First-principles data

Calculations on a neutral As vacancy in a sheet of TiAsCl (36-atom cell) with DFT (PBEsol) (remark: doubtful) yield a work function Φ of 4.33 eV.
With r2SCAN+rVV10, we obtain for a two-dimensional crystal of PdTa<sub>2</sub>S<sub>2</sub>Se<sub>4</sub> (Cm, no. 8) (1 layer) (remark: doubtful) a work function Φ of 5.42 eV.
With DFT (PBEsol), we obtain for the TiMnGa<sub>2</sub>(110) surface (Pmmm, no. 47) (4.4 Å film) a work function Φ of 4.51 eV.
With DFT (PBEsol), we obtain for the ε-iron monosilicide(001) surface (P2<sub>1</sub>3, no. 198) (11.1 Å film) (remark: doubtful) a work function Φ of 4.66 eV.
With DFT (PBE), we obtain for the (0001) surface of MoRu3 (P63/mmc) (4.3 Å film) a work function Φ of 4.81 eV.
Calculations on a film with its surfaces parallel to the (10-10) planes of WMoGe<sub>2</sub> (about 8 Å thick, with P for the outermost Ge) with DFT (PBE) yield a work function Φ of 4.55 eV.
With DFT (r2SCAN), we obtain for the (100) surface of SrSnP (P4/nmm) (10.8 Å film) a work function Φ of 3.54 eV.
With DFT-LDA, we obtain for a two-dimensional crystal of carbon (R-3m, no. 166) (2 layers) a work function Φ of 4.72 eV. When C (P63/mmc) is measured, the work function is 4.8 eV (film, 7 layers, Kelvin probe force microscopy in ultra-high vacuum).
Calculations on the bct indium(001) surface (9.1 Å film) with PW91 yield a work function Φ of 3.93 eV. Measurements on In (tetragonal, In type, I4/mmm) find a work function of 4.08 eV.
Calculations on the (010) surface of MoMn (Cmmm) (6.4 Å film) with DFT (PBEsol) (remark: doubtful) yield a work function Φ of 4.69 eV.
With DFT-LDA, we obtain for the ZrTiSi<sub>4</sub>(010) surface (Amm2, no. 38) (9.0 Å film) a work function Φ of 4.60 eV.
With DFT (PBEsol), we obtain for the HfZrNbN<sub>3</sub>(010) surface (Imm2, no. 44) (6.7 Å film) a work function Φ of 2.46 eV.
Calculations on the Ba<sub>4</sub>Sr(100) surface (I4/m, no. 87) (5.4 Å film) with DFT (PBEsol) yield a work function Φ of 2.41 eV.
With DFT (PBEsol), we obtain for the LaAu(010) surface (Cmcm, no. 63) (22.7 Å film) a work function Φ of 2.74 eV.
With DFT (PBE), we obtain for the thallium bismuth sulfide(11-20) surface (R-3m, no. 166) (6.2 Å film) a work function Φ of 4.32 eV.
Calculations on the (100) surface of NbNi3 (Pmmn) (8.4 Å film) with optB86b-vdW yield a work function Φ of 4.94 eV.
With PBE+D4, we obtain for the MgCdZn<sub>2</sub>O<sub>4</sub>(010) surface (Amm2, no. 38) (12.0 Å film) a work function Φ of 5.38 eV.
Calculations on a film with its surfaces parallel to the (11-20) planes of CoPdNi (about 8 Å thick, with In for the outermost Pd) with DFT (PBEsol) yield a work function Φ of 4.31 eV.
With DFT (PBEsol), we obtain for the Ag<sub>2</sub>CuSn(100) surface (Pmn2<sub>1</sub>, no. 31) (6.9 Å film) a work function Φ of 4.56 eV.
Calculations on the Ta<sub>6</sub>C<sub>2</sub>N(11-20) surface (P312, no. 149) (5.4 Å film) with DFT (r2SCAN) yield a work function Φ of 3.77 eV.
With DFT (PBEsol), we obtain for the (110) surface of TaTiC2 (P4/mmm) (6.6 Å film) a work function Φ of 3.80 eV.
Calculations on a two-dimensional crystal of ZrSnS<sub>2</sub>Se<sub>2</sub> (P2/m, no. 10) (2 layers) with PBE+D3(BJ) yield a work function Φ of 6.11 eV.
Calculations on a film with its surfaces parallel to the (010) planes of TiGeSi (about 9 Å thick (on the ordered crystal's own axes), with Pd for the outermost Ge) with DFT (r2SCAN) yield a work function Φ of 4.29 eV.
With DFT-LDA, we obtain for the (100) surface of MoGe2 (Pnma) (12.6 Å film) a work function Φ of 5.02 eV.
With DFT (PBE), we obtain for the PdNiSi<sub>2</sub>(110) surface (P4mm, no. 99) (9.1 Å film) a work function Φ of 4.68 eV.
Calculations on the Pb<sub>2</sub>SSe(11-20) surface (R-3m, no. 166) (6.4 Å film) with DFT (PBEsol) yield a work function Φ of 4.38 eV.
Calculations on the Zr<sub>4</sub>TiC<sub>5</sub>(100) surface (C2/m, no. 12) (14.2 Å film) with DFT (r2SCAN) yield a work function Φ of 3.43 eV.
Calculations on a two-dimensional crystal of Td-tungsten telluride (2 layers) with PBE+D3(BJ) (remark: doubtful: the result may have an error that comes from the set-up or the analysis) yield a work function Φ of 4.35 eV. In experiments on WTe2 (Pmn21), the work function is 4.9 eV ((001) face, laser ARPES).
With DFT-LDA, we obtain for the (110) surface of B2 NiAl (Pm-3m) (8.2 Å film) a work function Φ of 4.82 eV. Experiment gives the (110) surface of NiAl (Pm-3m) a work function of 4.81 eV (CsCl structure (B2), (110) face, photoemission low-energy cutoff).
Calculations on the TiPtSi(010) surface (Pnma, no. 62) (7.6 Å film) with DFT (PBEsol) yield a work function Φ of 4.73 eV.
Calculations on As substituting for Se (10-fold site) in a sheet of PdTa2S4Se2 (16.7% As) with DFT (PBE) (remark: doubtful) yield a work function Φ of 5.14 eV.
With DFT (PBEsol), we obtain for the NiCu<sub>2</sub>(001) surface (Immm, no. 71) (11.2 Å film) a work function Φ of 4.70 eV.